Calculated properties

LaAgOSe (P4/nmm, No. 129) by DFT-HSE06 → average electron effective mass 0.28 m_e
scheelite-type scandium vanadate (I41/a, No. 88) by DFT-PBEsol (remark: without LO-TO splitting) → top zone-centre optical mode 822 cm-1 [measured: highest zone-centre phonon = 826.1 cm⁻¹ (powder, Raman)]
WS2 (R-3m) by rMS-RPBEl → density of states within about 0.2 eV of the Fermi energy 0.362 states/eV per atom, average Fermi velocity 4.669 10⁵ m/s
SbBiTeSe2 (Cm, No. 8) by GW (G0W0@r²SCAN) → computed bandgap energy 0.85 eV [measured: SbBiTeSe2 (phase not stated): band gap = 0.3 eV (single crystal, approximate, bulk gap of topological insulator)]
ZrZn (P4/mmm, No. 123) by DFT-HSE06 (remark: doubtful) → average Fermi velocity 3.437 10⁵ m/s
In4PSb3 (P-4m2, No. 115) by PET-OMat-S+D3(BJ) (machine-learned potential) → elastic stiffness constant C44 27.31 GPa, Hill-averaged Poisson ratio 0.304, calculated Vickers hardness (empirical relation) 3.031 GPa, longitudinal sound speed in the polycrystalline material 3.615 km s⁻¹, polycrystalline shear wave velocity 1.917 km s⁻¹, Debye temperature from elastic wave velocities 199.8 K
SrSb (P63/mmc, No. 194), using the CaSb cell parameters by DFT (LDA) (remark: doubtful) → density of states within about 0.2 eV of the Fermi energy 0.387 states/eV per atom, average Fermi velocity 5.625 10⁵ m/s
FeGe (iron germanide) (Pm-3m, No. 221) by DFT-PBEsol → maximum phonon frequency at Γ (simulation cell) 299.3 cm-1
CoPdNi4 (Cmmm, No. 65), under biaxial strain of +1.5% in the (001) plane by DFT-PBEsol → volume 11.3 Å³/atom
BaCuYSe3 (P21/m), on the lattice of BaCuBiSe3 by DFT-HSE06 → computed bandgap energy 1.57 eV
Ag2POF5 (Imm2) by DFT-r2SCAN → computed min. direct gap 2.424 eV
RbHgInF6 (P312, No. 149) by HSE06+BSE → lowest direct exciton binding energy 2.079 eV, excitation energy of the lowest-lying bright excitonic state 2.929 eV, index of refraction n at a wavelength of 589 nm accounting for electron-hole attraction 1.575